rev-vdW-DF2 predicts that beta-FeB (Pnma) has a net spin moment of 0.6 μ_B/atom. Measurements on it find a saturation moment per atom of 0.549 μB (powder, magnetometry).
PBE0 gives A15 PbNb3 a lattice parameter along the a axis of 5.328 Å. When it is measured, a = 5.333 Å (diffraction).
DFT (PBEsol) gives CoS2 (Pa-3) a net spin moment of 0.3 μ_B/atom. In the lab, CoS2 (Pa-3) shows a net moment of 0.31 μB/atom (from the magnetisation, on a single crystal).
r2SCAN+D3 predicts that LuFe2O4 (R-3m) (remark: D3 may have made this false) has a heat of formation of -2.4 eV per atom.
DFT (PBE) gives hcp Y (P63/mmc) a μ_spin(Y) of 0.00 μ_B.
rev-vdW-DF2, Reuss's bound, as under hydrostatic pressure predicts that ZnBaF4 (Cmc21) has a bulk modulus B_0 of 54 GPa.
HSE06 hybrid DFT predicts that cubic perovskite SnCsCl3 has a lattice parameter along the a axis of 5.603 Å. Experimentally, it has a = 5.589 Å (powder XRD).
rev-vdW-DF2 predicts that pyrope (Al2Mg3Si3O12) has a heat of formation of -3.0 eV per atom. In experiments on Al2Mg3Si3O12 (Ia-3d), the formation enthalpy is -6286.5 kJ/mol (pyrope, 298 K).